YSc2InN4 (I-4m2), +1.5% biaxial strain in the (001) plane, other dimensions held | PBEsol (remark: without LO-TO splitting) | highest optical phonon frequency at Γ 510 1/cm
Ag$_{3}$W (I4/mmm) | EAM (force field) (remark: doubtful: it relaxed to a cell whose proportions differ from the given one's by over 8%; without LO-TO splitting) | highest optical phonon frequency at Γ 180 1/cm
scheelite cerium(IV) germanate | SevenNet-0 (machine-learned potential) (remark: without LO-TO splitting) | highest optical phonon frequency at Γ 686 1/cm
half-Heusler PtHfGe | PBE (remark: without LO-TO splitting) | highest optical phonon frequency at Γ 177 1/cm
CuPt-ordered Ga$_{2}$PAs, +0.75% biaxial strain in the (11-20) plane | PBEsol (remark: without LO-TO splitting) | highest optical phonon frequency at Γ 345 1/cm
tetragonal tungsten disilicide (I4/mmm), -3% uniaxial strain along [100] | MACE-MPA-0 (machine-learned potential) (remark: without LO-TO splitting) | highest optical phonon frequency at Γ 414 1/cm; vs measured: WSi2 (I4/mmm): highest zone-centre phonon = 450 cm⁻¹ (film, Raman scattering)
anatase-type ZrO2 (I41/amd) | PBE (remark: without LO-TO splitting) | highest optical phonon frequency at Γ 593 1/cm; vs measured: ZrO2 (monoclinic, P21/c): highest zone-centre phonon = 757 cm⁻¹ (highest Raman-active mode, Raman spectroscopy)
Pb2ZrTiO6 (P4/mmm) | SevenNet-l3i5 (machine-learned potential) (remark: without LO-TO splitting) | highest optical phonon frequency at Γ 720 1/cm
Ag$_{2}$LiPS$_{4}$ (I$\bar{4}$2m) | PET-OMat-S (machine-learned potential) (remark: without LO-TO splitting) | highest optical phonon frequency at Γ 479 1/cm
Ta$_{2}$MgBaN$_{4}$ (I$\bar{4}$m2) | PET-OMat-S (machine-learned potential) (remark: without LO-TO splitting) | highest optical phonon frequency at Γ 642 1/cm
MgTiO3 (C2/m) | SevenNet-0 (machine-learned potential) (remark: without LO-TO splitting) | highest optical phonon frequency at Γ 823 1/cm; vs measured: MgTiO3 (R-3): highest zone-centre phonon = 714 cm⁻¹ (powder, 293 K, Raman spectroscopy)
Fe$_{4}$GeSi$_{3}$ (R3) | PET-OMat-S (machine-learned potential) (remark: without LO-TO splitting) | highest optical phonon frequency at Γ 448 1/cm
Ti$_{2}$HfBa$_{3}$O$_{9}$ (P4mm) | PBE (remark: without LO-TO splitting) | highest optical phonon frequency at Γ 714 1/cm
Si (Ia-3), +3% biaxial strain in the (001) plane, other dimensions held | PET-MAD-S 1.6 (machine-learned potential) (remark: without LO-TO splitting) | highest optical phonon frequency at Γ 423 1/cm; vs measured: unstrained Si (Fd-3m): highest zone-centre phonon = 520.9 cm⁻¹ (Raman)
Ge$_{2}$SnSe$_{2}$Te (Imm2) | PET-OMat-S (machine-learned potential) (remark: without LO-TO splitting) | highest optical phonon frequency at Γ 171 1/cm
B$_{2}$NP (P$\bar{6}$m2) | rev-vdW-DF2 (remark: without LO-TO splitting) | highest optical phonon frequency at Γ 1338 1/cm
Ru$_{3}$PtSiGe$_{3}$ (Pm) | SevenNet-l3i5 (machine-learned potential) (remark: without LO-TO splitting) | highest optical phonon frequency at Γ 351 1/cm
Ba2ZrTiO6 (P4/mmm), -0.5% biaxial strain in the (100) plane | PET-MAD-S 1.6 (machine-learned potential) (remark: without LO-TO splitting) | highest optical phonon frequency at Γ 704 1/cm
tantalum diselenide (TaSe$_{2}$), ultrathin sheet, -1% biaxial strain in its plane | PBE (remark: without LO-TO splitting) | highest optical phonon frequency at Γ 254 1/cm
cubic SrRuO3 (Pm-3m) | MACE-MPA-0 (machine-learned potential) (remark: without LO-TO splitting) | highest optical phonon frequency at Γ 568 1/cm
L12 ZrAl3 (Pm-3m) | MACE-MPA-0 (machine-learned potential) (remark: without LO-TO splitting) | highest optical phonon frequency at Γ 321 1/cm
MgZn2S3 (P3m1) | PBEsol (remark: without LO-TO splitting) | highest optical phonon frequency at Γ 414 1/cm
Al$_{8}$Cu$_{3}$Rh (C2) | MACE-MPA-0 (machine-learned potential) (remark: without LO-TO splitting) | highest optical phonon frequency at Γ 335 1/cm
Sc$_{2}$PCl$_{2}$Br (P2/m) | PBE+D3(BJ) (remark: without LO-TO splitting) | highest optical phonon frequency at Γ 429 1/cm
SiGe$_{7}$ (Amm2) | Tersoff (force field) (remark: without LO-TO splitting) | highest optical phonon frequency at Γ 419 1/cm
AuYNa$_{2}$F$_{6}$ (Fm$\bar{3}$m) | revPBE (remark: without LO-TO splitting) | highest optical phonon frequency at Γ 518 1/cm
MoWTe$_{4}$ (P$\bar{6}$m2) | PBE+D3(BJ) (remark: without LO-TO splitting) | highest optical phonon frequency at Γ 288 1/cm
Sn$_{2}$ZrBa$_{3}$O$_{9}$ (Cmmm) | rigid-ion Morse (force field) (remark: without LO-TO splitting) | highest optical phonon frequency at Γ 856 1/cm
alpha-gallium nitride, -1% uniaxial strain along [0001] | PBEsol (remark: without LO-TO splitting) | highest optical phonon frequency at Γ 689 1/cm; vs measured: unstrained GaN (P63mc): highest zone-centre phonon = 692 cm⁻¹ (300 K, inelastic x-ray scattering)
Al$_{2}$CuCo (P4/mmm), at 4 GPa | PBE (remark: without LO-TO splitting) | highest optical phonon frequency at Γ 374 1/cm
titanium monosilicide (TiSi) (Cmmm), +2.4% biaxial strain in the (100) plane | PBEsol (remark: without LO-TO splitting) | highest optical phonon frequency at Γ 343 1/cm
magnesium metasilicate ilmenite | LDA (remark: without LO-TO splitting) | highest optical phonon frequency at Γ 793 1/cm; vs measured: highest zone-centre phonon = 802 cm⁻¹ (powder, 293 K, Raman spectroscopy)